PBEsol+DMFT gives a (010)-oriented surface of orthorhombic Sc₃CoCu₂ in Cmmm (20.2 Å film) a theoretical E_gap of 0.00 eV.
r2SCAN predicts that a (100)-oriented surface of monoclinic BaAgVTe₃ in P2₁/m (7.8 Å film) (remark: doubtful: the gap is so narrow that the bands may be crossed or inverted) has a theoretical E_gap of 0.07 eV.
HSE06 predicts that the (101) surface of Y5Cu4Al in P4/mmm (10.1 Å film) has a theoretical E_gap of 0.00 eV.
HSE06 predicts that a (101̄1)-oriented surface of rhombohedral Ir₂PdSn₄ in R3̄m (7.2 Å film) has a theoretical E_gap of 0.00 eV.
HSE06 gives a (110)-oriented surface of cubic CaYPt₂ in Fm3̄m (12.1 Å film) a theoretical E_gap of 0.00 eV.
HSE06 gives RbLiBr2 in P4/nmm a theoretical E_gap of 4.98 eV.
HISS predicts that the (101) surface of VCu2 in I4/mmm (9.8 Å film) has a theoretical E_gap of 0.00 eV.
HSE06 predicts that the (100) surface of TiCoNiZn in I-4m2 (5.8 Å film) has a theoretical E_gap of 0.00 eV.
HSE06 predicts that ZnInAsSe in R3m has a theoretical E_gap of 0.95 eV.
TPSSh predicts that monoclinic Bi₂YInO₆ in Pc has a theoretical E_gap of 3.83 eV.
HSE03 gives tetragonal TiV₃ in P4/nmm a theoretical E_gap of 0.00 eV.
HSE06 predicts that La3Ga6Si5Ge in R3 has a theoretical E_gap of 0.00 eV.
LDA predicts that a (0001) thin film of YbAl₂Ge₂ (about 14 Å thick, with In for the outermost Al) has a theoretical E_gap of 0.00 eV.
LDA predicts that a (101)-oriented surface of tetragonal CoGe₂ (cobalt digermanide) in I4/mcm (7.5 Å film) has a theoretical E_gap of 0.00 eV. When bulk CoGe2 (phase not stated) is measured, the band gap is 0 eV (metallic, no gap).
PBEsol gives the (11-20) surface of Sc2NS in P63/mmc (8.3 Å film) a theoretical E_gap of 0.00 eV.
AM05 gives Pt2CuAl3 in P4/mmm a theoretical E_gap of 0.00 eV.
r2SCAN gives a (100)-oriented surface of tetragonal AgSbS₂ (silver antimony disulfide) in P4mm (11.0 Å film) a theoretical E_gap of 0.90 eV. Experimentally, bulk AgSbS2 (miargyrite, monoclinic, Cc) has a band gap of 1.72 eV (powder, diffuse reflectance spectroscopy).
PBEsol predicts that orthorhombic Ru₂InPb₃ in Fmmm has a theoretical E_gap of 0.00 eV.
HSE06 predicts that the (010) surface of Ba2SiO4 in P21/m (11.4 Å film) has a theoretical E_gap of 4.80 eV.
HSE06 predicts that a (101̄0)-oriented surface of hexagonal TiRhP in P6̄2m (16.2 Å film) has a theoretical E_gap of 0.00 eV.
HSE06 predicts that an isolated sheet of monoclinic WSnS₂Se₂ in Cm (1 layer) has a theoretical E_gap of 0.00 eV.
rMS-RPBEl gives a (010)-oriented surface of monoclinic Ba₂SrWO₆ in C2/m (12.0 Å film) a theoretical E_gap of 2.98 eV.
HISS gives a (112̄0)-oriented surface of trigonal ScHfN in P3m1 (4.8 Å film) a theoretical E_gap of 0.00 eV.
B3PW91 gives Sr2SnS3 in C2/c a theoretical E_gap of 2.95 eV.